{"compound": "dimolybdenum nitride (Mo2N)", "space_group": "R-3m, rhombohedral", "method": "r2SCAN+D3(BJ)", "atomic volume [Å^3/atom]": 11.9, "experiment": "Mo2N (I41/amd): volume 11.76 Å³/atom (diffraction)"}